{"formula": "Janus SnSSe", "sg": "P3m1", "case": "sheet, 5 layers", "xc": "PET-MAD-S 1.6+D3(BJ) (machine-learned potential)", "cleavage energy [J/m²]": 0.3}
{"formula": "GaAlP2", "sg": "P3m1", "case": "(11-20) surface, 3.9 Å film", "xc": "DFT (PBE)", "ionization potential [eV]": 5.9}
{"formula": "HfNbC2", "sg": "P4/mmm, tetragonal", "case": "Y_Hf, substituted fraction x = 1/8", "xc": "r²SCAN+SOC", "density of states within about 0.4 eV of the Fermi level [states/eV per atom]": 0.255}
{"formula": "TiGeAs2O", "sg": "P21, monoclinic", "xc": "DFT (PBE)", "volume [Å³ per atom]": 22}
{"formula": "SnSiGeO6", "sg": "P1, triclinic", "xc": "DFT (PBEsol)", "bulk modulus [GPa]": 29}
{"formula": "CdZnO2", "sg": "R3m, rhombohedral", "case": "(11-20) face, 8.3-Å-thick slab", "xc": "DFT (PBEsol)", "ionization potential [eV]": 5.6}
{"formula": "RhCoAs", "sg": "Pnma, orthorhombic", "xc": "DFT (PBE)", "density of states within about 0.4 eV of the Fermi level [states/eV per atom]": 0.841, "spin polarisation near the Fermi level [%]": -21.53, "largest spin moment on one atom [μB]": 0.346}
{"formula": "TiPtSi2", "sg": "Pmn21, orthorhombic", "xc": "PET-OMAD-S (machine-learned potential)", "volume [Å³ per atom]": 15}
{"formula": "VCo2Sn", "sg": "Fm-3m, cubic", "xc": "DFT (PBE)", "lattice constant a [Å]": 6.016, "lab value": "a = 5.98 Å"}
{"formula": "InGaN2", "sg": "Pmn21, orthorhombic", "case": "(100) face, 8.5-Å-thick slab", "xc": "HSE06@PBE", "theoretical band gap [eV]": 1.7, "lab value": "In0.5Ga0.5N (alloy, wurtzite, P63mc): band gap 1.75 eV (film, 295 K, optical absorption)"}
{"formula": "Ga2Al3As5", "sg": "Cm, monoclinic", "xc": "HSE06 hybrid DFT", "theoretical smallest direct gap [eV]": 1.908}
{"formula": "lithium gallium sulfide (LiGaS2)", "sg": "R3m, rhombohedral", "case": "(11-20) face, 7.2-Å-thick slab", "xc": "DFT (PBE)", "electron affinity [eV]": 3.4}
{"formula": "calcium hexaboride (CaB6)", "sg": "Pm-3m, cubic", "case": "(110) face, 11.7-Å-thick slab", "xc": "r2SCAN meta-GGA", "remark": "doubtful: the k-mesh, or the interpolation on it, may be too coarse", "work function [eV]": 5.2, "lab value": "CaB6 (Pm-3m): work function 2.9 eV (thermionic emission)"}
{"formula": "α-quartz silicon dioxide", "case": "(0001) face, 11.0-Å-thick slab", "xc": "PBE+D3(BJ)", "remark": "doubtful: it includes the strain energy of another functional's geometry", "surface energy [J/m²]": 2.2, "lab value": "SiO2 (quartz, P3121): mean surface energy 0.78 J/m² (powder)"}
{"formula": "In3GaSb4", "sg": "P-43m", "xc": "r2SCAN meta-GGA", "remark": "doubtful: it includes the strain energy of another functional's geometry", "energy of formation [eV per atom]": -0.2}
{"formula": "Si2CGe", "sg": "P-4m2, tetragonal", "case": "As_Ge, substituted fraction x = 1/8", "xc": "AM05", "density of states within about 0.4 eV of the Fermi level [states/eV per atom]": 0.145}
{"formula": "FeB-type TiSi", "sg": "Pnma", "case": "Ge substituting for Si, 6.25% Ge", "xc": "DFT (PBEsol)", "lattice constant a [Å]": 6.475, "lattice constant b [Å]": 3.628, "lattice constant c [Å]": 4.977, "mean distance from the doped site to its 9 nearest neighbours [Å]": 2.593, "change in volume per atom [%]": 0.477}
{"formula": "AlGa3P4", "sg": "P-43m", "xc": "DFT (PBEsol)", "theoretical band gap [eV]": 1.5}
{"formula": "MoVS2Se2", "sg": "P3m1, trigonal", "case": "Mo_Se^0 (next to 3 V), vs. pure elements, 24 atoms/cell", "xc": "rev-vdW-DF2", "defect formation energy [eV]": 2.9}
{"formula": "rock-salt ZrN", "sg": "Fm-3m", "case": "C substituting for N, 6.25% C", "xc": "LAK", "density of states within about 0.4 eV of the Fermi level [states/eV per atom]": 0.310}
{"formula": "Sn5Ge3", "sg": "P-43m, cubic", "case": "Al_Ge, substituted fraction x = 1/12", "xc": "DFT (PBE)", "remark": "doubtful: it includes the strain energy of another functional's geometry", "substitution energy [eV]": 0.1}
{"formula": "tungsten sulfoselenide (WSeS)", "sg": "P-6m2, hexagonal", "case": "Bi_S (site 2 of 2), substituted fraction x = 1/12", "xc": "DFT-LDA", "remark": "doubtful: it includes the strain energy of another functional's geometry", "substitution energy [eV]": 3.0}
{"formula": "WMoN2", "sg": "Cmce, orthorhombic", "xc": "DFT (PBE)", "density of states within about 0.4 eV of the Fermi level [states/eV per atom]": 0.396}
{"formula": "NbMn2Al", "sg": "Fm-3m", "case": "neutral Mn vacancy, 32-atom cell", "xc": "DFT (PBE)", "mean outward shift of the defect site's first shell of neighbours [Å]": -0.064, "largest shift of a host atom [Å]": 0.094}
{"formula": "Ru4Co3", "sg": "R-3m, rhombohedral", "xc": "DFT (PBEsol)", "density of states within about 0.2 eV of the Fermi level [states/eV per atom]": 1.388, "spin polarisation near the Fermi level [%]": -2.65, "largest spin moment on one atom [μB]": 0.918}
{"formula": "Ga3AlN3As", "sg": "P3m1, trigonal", "case": "V_Ga^0 (next to 4 N), vs. pure elements, 32 atoms/cell", "xc": "DFT (PBEsol)", "remark": "doubtful", "defect formation energy [eV]": 1.5}
{"formula": "CuPt-ordered In2PAs", "sg": "R3m", "case": "(11-20) surface, 4.2 Å film", "xc": "PBE+D4", "remark": "doubtful: it includes the strain energy of another functional's geometry", "surface energy [J/m²]": 0.6}
{"formula": "Cd2HgS2Se", "sg": "P3m1", "case": "(11-20) surface, 4.3 Å film", "xc": "PET-OMat-S (machine-learned potential)", "surface energy [J/m²]": 0.2}
{"formula": "alpha-germanium monoselenide", "sg": "Pnma, orthorhombic", "case": "atomically thin sheet, 2-layer", "xc": "DFT (PBEsol)", "ionization potential [eV]": 4.6, "lab value": "GeSe (orthorhombic (GeS-type, Pnma)): ionisation energy 5.47 eV (photoemission)"}
{"formula": "LaNi2Si", "sg": "R-3m", "case": "(11-20) surface, 4.0 Å film", "xc": "DFT (PBEsol)", "density of states within about 0.2 eV of the Fermi level [states/eV per atom]": 0.955}
{"formula": "Ni2GeSi", "sg": "Pmm2, orthorhombic", "xc": "DFT-LDA", "theoretical band gap [eV]": 0.0}
{"formula": "Ir2SbAsS2", "sg": "P21, monoclinic", "case": "Si_Sb, substituted fraction x = 1/4", "xc": "DFT (PBEsol)", "theoretical widest gap near the Fermi level [eV]": 1.128, "theoretical gap between filled and empty levels [eV]": 0.000}